How well do first-principles methods describe KAsO2 (Pbcm)?

### Volume
| source | value | notes |
|---|---|---|
| experiment | 18.03 Å³/atom | diffraction |
| MACE-MPA-0 (machine-learned potential) | 19.54 Å³/atom | calculated |
| DFT (r2SCAN) | 18.01 Å³/atom | calculated |
| r2SCAN+rVV10 | 17.34 Å³/atom | calculated |
| DFT-PBE | 19.65 Å³/atom | calculated |
| PW91 | 19.44 Å³/atom | calculated |
| DFT-PBEsol | 17.91 Å³/atom | calculated |